DFT results

Calculations on LiInO₂ (P4/mmm) (20 GPa) with vdW-DF2 yield a density of states within about 0.2 eV of the Fermi energy of 0.095 states/eV per atom.
Calculations on Ti₄CoAl₇ (Imm2) with SevenNet-l3i5 (machine-learned potential) yield a min. optical phonon freq. at Γ (imag. as negative) of 74.74 cm^-1.
With PBE+U, we obtain for Na₃AgMnO₃ (Cc) a highest spin moment of any atom of 4.440 μB.
Calculations on Ru₅Pt₃Ag₂ (Cmmm) (under uniaxial strain of -3% in the [100] direction) with PBE yield a density of states within about 0.2 eV of the Fermi energy of 1.474 states/eV per atom, a spin polarisation in the vicinity of the Fermi level of 0.54 %, a highest spin moment of any atom of 0.323 μB, an elastic strain energy of 9.445 meV/atom and an axial stress under uniaxial loading (tensile positive) of -6.486 GPa.
Calculations on Ca₂OCl₂ (Cmmm) with r2SCAN yield a hole eff. mass (directional harmonic avg.) of 1.533 m_0.
With PET-MAD-S 1.6 (machine-learned potential), we obtain for Ga5P3As2 (I-4m2) a formation enthalpy of -0.48 eV atom⁻¹.
With HSEsol, we obtain for ordered InP₀.₄As₀.₂Sb₀.₄ (Cm) a calculated smallest valence-to-conduction band gap at the same k-point of 0.326 eV.
Calculations on BiPd (Cmc21) (+0.8% biaxial strain in the (100) plane) with PBEsol yield a calculated E_gap of 0.00 eV. In the lab, unstrained BiPd (orthorhombic, Cmc21) shows a band gap of 0 eV (a metal, no gap).
With r2SCAN, we obtain for Cr₂Te₃ (R-3) a density of states within about 0.2 eV of the Fermi energy of 0.206 states/eV per atom, a spin polarisation in the vicinity of the Fermi level of 55.18 % and a highest spin moment of any atom of 3.186 μB. In the lab, Cr2Te3 (P-31c) shows an ordered moment of 2.1 μB (for Cr, neutron diffraction).
Calculations on ordered Ta₀.₅Nb₀.₅Mo (C2/m) with revTPSS (remark: doubtful: it includes the strain energy of another functional's geometry) yield a formation enthalpy of -0.08 eV atom⁻¹.
With vdW-DF-cx, we obtain for TlNiSb2 (P-4m2) a formation enthalpy of 0.26 eV atom⁻¹.
Calculations on chalcopyrite AgGaSe₂ with WC yield a V/N of 24.5 Å³/atom. When it is measured, the volume is 24.42 Å³/atom (diffraction).